Simulation summary

CaGeTe<sub>2</sub> (space group P4/mmm, No. 123) was studied in PET-MAD-S 1.6 (machine-learned potential), where its polycrystalline shear modulus in the Voigt-Reuss-Hill approximation equals 29.28 GPa, its aggregate Young's modulus Y (VRH) equals 72.05 GPa, its elastic stiffness coefficient c<sub>11</sub> equals 83.16 GPa, its elastic stiffness coefficient c<sub>12</sub> equals 41.49 GPa, its elastic stiffness coefficient c<sub>13</sub> equals 7.41 GPa and its elastic stiffness coefficient c<sub>33</sub> equals 122.2 GPa. Within GGA-PBEsol, LuNi2 Laves phase (space group Fd-3m) is found to have a polycrystalline shear modulus in the Voigt-Reuss-Hill approximation of 62.63 GPa, an aggregate Young's modulus Y (VRH) of 164.5 GPa, a Poisson's ratio (Hill) of 0.313, a longitudinal sound speed in the polycrystalline material of 4.476 km s⁻¹, a v<sub>t</sub> (polycrystal) of 2.334 km s⁻¹ and an elastic Debye temperature θ<sub>D</sub> of 322.0 K. Experimentally, LuNi2 (F-43m) has a Debye temperature of 278 K (polycrystal, calorimetric, Cp/T against T² below 4 K). Within EAM (force field), NiMo<sub>5</sub> (space group Cmmm, No. 65) is found to have a polycrystalline shear modulus in the Voigt-Reuss-Hill approximation of 105.6 GPa, an aggregate Young's modulus Y (VRH) of 271.8 GPa, a Poisson's ratio (Hill) of 0.287, a longitudinal sound speed in the polycrystalline material of 6.001 km s⁻¹, a v<sub>t</sub> (polycrystal) of 3.277 km s⁻¹ and an elastic Debye temperature θ<sub>D</sub> of 439.6 K. AgAuCu<sub>3</sub>In (space group P-3m1, No. 164) (P-3m1-type order, 100% pairs of dissimilar atoms) was studied in PET-OMat-S (machine-learned potential), where its polycrystalline shear modulus in the Voigt-Reuss-Hill approximation equals 19.13 GPa, its aggregate Young's modulus Y (VRH) equals 54.28 GPa, its maximum zone-centre vibrational frequency of the computational cell equals 174.4 1/cm, its ΔE vs. P3m1 order equals 0.888 meV atom⁻¹, its Poisson's ratio (Hill) equals 0.419 and its longitudinal sound speed in the polycrystalline material equals 3.533 km s⁻¹. MoSi<sub>3</sub>C<sub>4</sub> (space group Fmm2, No. 42) (Amm2 configuration) was studied in MACE-MPA-0 (machine-learned potential), where its polycrystalline shear modulus in the Voigt-Reuss-Hill approximation equals 87.20 GPa, its aggregate Young's modulus Y (VRH) equals 222.4 GPa, its maximum zone-centre vibrational frequency of the computational cell equals 680.9 1/cm, its ΔE vs. Pmm2 order equals 81.83 meV atom⁻¹, its Poisson's ratio (Hill) equals 0.275 and its longitudinal sound speed in the polycrystalline material equals 8.188 km s⁻¹. C4H3OsO4P (space group Cc) was studied in rVV10, where its polycrystalline shear modulus in the Voigt-Reuss-Hill approximation equals 5.54 GPa, its aggregate Young's modulus Y (VRH) equals 14.43 GPa and its Poisson's ratio (Hill) equals 0.302. TiFeN (space group P4/nmm, No. 129) was studied in SevenNet-l3i5 (machine-learned potential), where its polycrystalline shear modulus in the Voigt-Reuss-Hill approximation equals 109.1 GPa, its aggregate Young's modulus Y (VRH) equals 274.5 GPa, its elastic stiffness coefficient c<sub>11</sub> equals 387.2 GPa, its elastic stiffness coefficient c<sub>12</sub> equals 188.2 GPa, its elastic stiffness coefficient c<sub>13</sub> equals 109.4 GPa and its elastic stiffness coefficient c<sub>33</sub> equals 218.7 GPa. Cs<sub>2</sub>PdTeO<sub>6</sub> (space group P-3m1, No. 164) was studied in r2SCAN meta-GGA, where its polycrystalline shear modulus in the Voigt-Reuss-Hill approximation equals 14.53 GPa, its aggregate Young's modulus Y (VRH) equals 38.53 GPa, its elastic stiffness coefficient c<sub>11</sub> equals 43.31 GPa, its elastic stiffness coefficient c<sub>12</sub> equals 19.63 GPa and its elastic stiffness coefficient c<sub>13</sub> equals 8.00 GPa. Within MACE-MPA-0 (machine-learned potential), SrIrRhO6 (space group P-31m) is found to have a polycrystalline shear modulus in the Voigt-Reuss-Hill approximation of 28.66 GPa, an aggregate Young's modulus Y (VRH) of 76.42 GPa, a maximum zone-centre vibrational frequency of the computational cell of 575.5 1/cm, a ΔE vs. P312 order of 33.75 meV atom⁻¹, a Poisson's ratio (Hill) of 0.333 and a longitudinal sound speed in the polycrystalline material of 4.339 km s⁻¹. Cr<sub>2</sub>TiNbN<sub>4</sub> (space group Cm, No. 8) was studied in PET-OMat-S (machine-learned potential), where its polycrystalline shear modulus in the Voigt-Reuss-Hill approximation equals 128.1 GPa, its aggregate Young's modulus Y (VRH) equals 324.1 GPa, its Poisson's ratio (Hill) equals 0.265, its longitudinal sound speed in the polycrystalline material equals 7.832 km s⁻¹, its v<sub>t</sub> (polycrystal) equals 4.431 km s⁻¹ and its elastic Debye temperature θ<sub>D</sub> equals 691.1 K. Within EAM (force field), Ag9Cu (space group P4/m) is found to have a polycrystalline shear modulus in the Voigt-Reuss-Hill approximation of 33.14 GPa, an aggregate Young's modulus Y (VRH) of 90.40 GPa, an elastic stiffness coefficient c<sub>11</sub> of 145.8 GPa, an elastic stiffness coefficient c<sub>12</sub> of 86.49 GPa, an elastic stiffness coefficient c<sub>13</sub> of 99.63 GPa and an elastic stiffness coefficient c<sub>33</sub> of 133.7 GPa. Ni3AuCu2Sb2 (space group Amm2) was studied in MACE-MPA-0 (machine-learned potential), where its polycrystalline shear modulus in the Voigt-Reuss-Hill approximation equals 20.69 GPa, its aggregate Young's modulus Y (VRH) equals 58.45 GPa, its Poisson's ratio (Hill) equals 0.413, its longitudinal sound speed in the polycrystalline material equals 3.665 km s⁻¹, its v<sub>t</sub> (polycrystal) equals 1.412 km s⁻¹ and its elastic Debye temperature θ<sub>D</sub> equals 193.8 K.